First-principles data

AlB3N4 (space group Amm2), neutral vacant B site (site 1 of 2), simulation box of 48 atoms
functional: GGA-PBEsol
average outward relaxation of the first-neighbor shell around the defect: 0.238 Å
maximum host-atom displacement: 0.273 Å

SnHfGeSiO8 (space group Pm)
functional: HSE
calculated energy gap: 3.85 eV

MgO10Sn4Zn (space group Amm2), Sb at the Sn position (site 1 of 2), on 1 of 12 sublattice sites
functional: PBE+D3(BJ)
remark: doubtful: it includes the strain energy of another functional's geometry
substitution energy: 1.47 eV

anti-Ruddlesden-Popper OSb2Sr4(100) surface, 9.9 Å thick film
functional: GGA-PBEsol
E_vac − E_VBM: 2.82 eV

N3Nb2Ti (space group P21/m)
functional: GGA-PBEsol
D(E) averaged from about 0.4 eV below to about 0.4 eV above E_F: 0.371 states/eV per atom

magnesium tin nitride(11-20) surface (space group P-6m2), 3.7 Å thick film
functional: LDA
remark: doubtful: it includes the strain energy of another functional's geometry
surface energy γ: 1.28 J/m2

NbSi8TaTi6 (space group Fmmm)
functional: revPBE
atomic volume: 15.3 A^3/atom

GeSi7 (space group R3), Ga at the Ge position, on 1 of 4 sublattice sites
functional: LDA
D(E) averaged from about 0.4 eV below to about 0.4 eV above E_F: 0.123 states/eV per atom

CRe2SiY (space group Cmcm)
functional: RPBE
formation energy from the elements: -0.48 eV per atom

CdPSbSn(11-20) surface (space group R3m), 8.7 Å thick film
functional: GGA-PBE
E_vac − E_VBM: 4.87 eV

γ-aluminum hydride, neutral vacant Al site (site 1 of 2), simulation box of 48 atoms
functional: GGA-PBE
maximum host-atom displacement: 3.328 Å

MgO2Zn(11-20) surface (space group R3m), 8.1 Å thick film
functional: HSE03
calculated minimum direct energy gap: 3.196 eV
measured: MgO2Zn (alloy, P63mc): band gap = 4.5 eV (film)

2H-SiC (space group P63mc), neutral C vacancy, 36-atom cell, C-rich
functional: GGA-PBEsol
formation energy: 4.60 eV

CGeSi6(010) surface (space group Cm), 5.6 Å thick film
functional: GGA-PBE
WF: 4.82 eV

Cu2Na (space group Fd-3m), Zr at the Na position, on 1 of 8 sublattice sites
functional: MACE-MPA-0 (machine-learned potential)
substitution energy: -0.05 eV

ZrTi3O8 (space group Cmmm), (010) surface, 9.8 Å film
functional: LDA
surface energy γ: 1.08 J/m2

BLaNNi(001) surface (space group P4/nmm), 22.4 Å thick film
functional: GGA-PBEsol
surface energy γ: 1.00 J/m2

Pb2S2SnTe (space group P3m1), neutral interstitial S, 24-atom cell, chemical potentials of the pure elements
functional: GGA-PBE
formation energy: 1.37 eV

full-Heusler AlRu2Ti(110) surface, 17.0 Å thick film
functional: GGA-PBE
WF: 4.38 eV

GeSiO4 (space group P21), (001) surface, 14.3 Å film
functional: GGA-PBE
electron affinity (EA): 5.30 eV

MgSiO3 (space group Imm2), Al substituting for Si (site 1 of 2), 16.7% Al
functional: B3LYP
calculated energy gap between occupied and unoccupied states: 0.000 eV

NiAs-type chromium monotelluride(11-20) surface (space group P63/mmc), 6.1 Å thick film
functional: LDA
net spin moment: 1.70 Bohr magnetons per atom

ditantalum silicide(101) surface (space group I4/mcm), 5.8 Å thick film
functional: GGA-PBEsol
D(E) averaged from about 0.2 eV below to about 0.2 eV above E_F: 0.865 states/eV per atom

HfN2Zr (space group Pmma)
functional: r²SCAN
unit-cell edge length a: 5.452 Å
lattice parameter b: 3.160 Å
cell parameter along the c axis: 5.474 Å